{"formula": "LiO (lithium oxide)", "sg": "C2/m", "xc": "DFT (LDA)", "calculated widest gap in the density of states around EF [eV]": 2.633, "calculated HOMO-LUMO gap [eV]": 2.633, "lab value": "LiO (P63/mmc): optical gap = 3.0 eV (powder, 295 K, UV/Vis diffuse reflectance)"}
{"formula": "Nb-Au compound NbAu2", "sg": "I4/mmm", "xc": "hybrid DFT (HSE06)", "N(E) within ~0.4 eV of EF [states/eV per atom]": 0.569}